Task: estimate the PBE result for Cd<sub>5</sub>S<sub>3</sub>Se<sub>2</sub> (Cm) (+3% biaxial (001) strain at constant perpendicular cell length).
Answer: hole effective mass m<sub>h</sub>* harmonically averaged over directions 0.217 m_e, strain energy E<sub>s</sub> 15.88 meV atom⁻¹ and half-trace of the in-plane stress tensor (compression negative) 2.899 GPa

Q: What does LDA give for 2H-WS<sub>2</sub> (P6<sub>3</sub>/mmc)?
A: The hole effective mass m<sub>h</sub>* harmonically averaged over directions is 0.683 m_e.
When WS2 (single-layer 2H, P63/mmc) is measured, the hole mass is 0.45 m_e (monolayer, doped, 85 K, ARPES).

Task: estimate the vdW-DF2 result for GaAlN2 (P3m1).
Answer: hole effective mass m<sub>h</sub>* harmonically averaged over directions 0.672 m_e

Q: What does r2SCAN give for In<sub>4</sub>Te<sub>5</sub>O (Cm) (remark: doubtful)?
A: The hole effective mass m<sub>h</sub>* harmonically averaged over directions is 0.873 m_e.

Task: estimate the LDA result for alumotantite (AlTaO<sub>4</sub>) ((001) in-plane biaxial strain of -0.5%) (remark: doubtful).
Answer: hole effective mass m<sub>h</sub>* harmonically averaged over directions 1.436 m_e

Task: estimate the PBE result for Ge<sub>5</sub>Si<sub>9</sub> (R3m) ((10-10) in-plane biaxial strain of -1.5%) (remark: doubtful: the gap is so narrow that the bands may be inverted).
Answer: hole effective mass m<sub>h</sub>* harmonically averaged over directions 0.161 m_e

Q: What does PBE give for AlZnInO<sub>4</sub> (R3m) (cell parameters taken from ScZnInO<sub>4</sub>) (remark: doubtful)?
A: The hole effective mass m<sub>h</sub>* harmonically averaged over directions is 2.181 m_e.

Task: estimate the PBE result for a two-dimensional crystal of Sc<sub>2</sub>SeTe<sub>2</sub> (in-plane uniaxial ε = -2.4%, ⊥ shortest lattice translation).
Answer: hole effective mass m<sub>h</sub>* harmonically averaged over directions 0.179 m_e, strain energy E<sub>s</sub> 3.968 meV atom⁻¹ and σ<sub>2D</sub> (uniaxial, tensile positive) -1.693 N/m

Q: What does PBEsol give for GaPO<sub>4</sub> (I-4) (remark: doubtful)?
A: The hole effective mass m<sub>h</sub>* harmonically averaged over directions is 4.529 m_e.

Task: estimate the optB88-vdW result for SnGeSi<sub>2</sub>O<sub>8</sub> (Cmmm) ((001) in-plane biaxial strain of +0.8%).
Answer: hole effective mass m<sub>h</sub>* harmonically averaged over directions 1.440 m_e

Q: What does PBE give for KTlI<sub>2</sub> (P4/mmm) (remark: doubtful)?
A: The hole effective mass m<sub>h</sub>* harmonically averaged over directions is 0.831 m_e.

Task: estimate the PBE result for Zn<sub>3</sub>InGaO<sub>6</sub> (R3m) (-3% axial strain in the [0001] direction).
Answer: hole effective mass m<sub>h</sub>* harmonically averaged over directions 0.974 m_e, strain energy E<sub>s</sub> 5.983 meV atom⁻¹ and axial stress under uniaxial loading (tensile positive) -4.969 GPa